1. cubic Ga3Cu8Ti5 (Pm-3m): PBEsol, at 300 K with vibrations PBEsol volume at 300 K including vibrational effects 13.54 A^3/atom
2. hexagonal Be2La2GeSi (P63mc): PBEsol, at 300 K with vibrations PBEsol volume at 300 K including vibrational effects 20.17 A^3/atom
3. rhombohedral chromium diboride (CrB2) (R-3m): PBEsol, at 300 K with vibrations PBEsol volume at 300 K including vibrational effects 7.75 A^3/atom [experiment: CrB2 (P6/mmm): volume = 7.82 Å³/atom (diffraction)]